Computed values

At the DFT (r2SCAN) level, CaSnN2 in P4/nmm (lattice parameters set to CaZrN2 values) shows a computed lowest direct band-gap energy E_dir of 1.494 eV. In experiments on unstrained CaSnN2 (R-3m), the band gap is 2.3 eV (UV-vis diffuse reflectance).